CsAgNpS3 (Cmcm): calculated and measured properties

### Volume
| source | value | notes |
|---|---|---|
| PET-OMat-S (machine-learned potential) | 28.16 Å³/atom | calculated |
| r²SCAN+rVV10 | 27.04 Å³/atom | calculated |
| DFT (r2SCAN) | 27.88 Å³/atom | calculated |
| DFT (PBEsol) | 26.12 Å³/atom | calculated |
| measured | 26.86 Å³/atom | 100 K, diffraction |